Calculated properties

Compound & Symmetry & System & Functional & Remark & Result & experimental value \\
\hline
tetragonal Mg2Y2Ag3Au & I4mm & - & r²SCAN & - & volume 21 Å³ per atom & - \\
hexagonal Sc4SnO2Se & P-6m2 & - & PBEsol & - & computed band gap 0.0 eV & - \\
hexagonal TaNb2N3 & P63mc & - & PBEsol & - & volume 13 Å³ per atom & - \\
monoclinic BeMg3SeTeS2 & Cm & -0.8% uniaxial strain along [010] & PBEsol & - & lowest optical phonon at the zone centre (negative if imaginary) 58.14 cm⁻¹; mean electronic relative permittivity 5.108; long-wavelength refractive index (mean over directions) 2.260 & - \\
ScInAl2N4 & C2/m & - & r²SCAN & doubtful: two programs disagree under PBEsol & hole mass (harmonic mean over directions) 0.577 m_e & - \\
orthorhombic ordered Ga0.8Al0.2As0.4P0.6 & Imm2 & - & PET-OMat-S (machine-learned potential) & without LO-TO splitting & highest zone-center phonon frequency 411 cm⁻¹ & - \\
GaBP2 & P3m1 & -1.5% biaxial strain in the (0001) plane & HSE06 & - & lattice constant a 3.452 Å; lattice constant c 11.90 Å; density 3.853 g/cm³; mean distance to the nearest neighbour 2.091 Å; shortest distance from P to its first shell of neighbours 1.972 Å; longest distance from P to its first shell of neighbours 2.347 Å & - \\
rhombohedral CaAgSeCl & R-3m & - & rVV10 & - & hole mass (harmonic mean over directions) 0.697 m_e; shear modulus (Hill average) 15.74 GPa; Young's modulus (Hill average) 41.21 GPa; elastic constant C11 70.31 GPa; elastic constant C12 36.92 GPa & - \\
rhombohedral ordered In0.4Ga0.6As0.8Sb0.2 & R3m & - & PET-MAD-S 1.6 (machine-learned potential) & - & bulk modulus 56 GPa & - \\
monoclinic MgZnP & C2/m & - & RPA@r²SCAN & - & formation energy -0.4 eV per atom & - \\
rock-salt SrO & Fm-3m & -2.4% uniaxial strain along [111] & rigid-ion Morse (force field) & - & volume 17 Å³ per atom & unstrained SrO (Fm-3m): volume = 14.99 Å³/atom (diffraction) \\
Sr2AlAsO6 & Fm-3m & - & AM05 & - & computed smallest direct gap 1.514 eV & - \\
V4AlZn5 & P1 & - & WC & doubtful: it includes the strain energy of another functional's geometry & formation energy 0.0 eV per atom & - \\
tetragonal RuCo3Al4 & P4/mmm & - & HSE06 & - & volume 12 Å³ per atom & - \\
In6Al2Sb5As3 & Cm & - & PBEsol & without LO-TO splitting & highest zone-center phonon frequency 329 cm⁻¹ & - \\
monoclinic ordered MgHf0.5Ti0.5N2 & P2/m & - & PET-OMat-S (machine-learned potential) & - & volume 11 Å³ per atom & - \\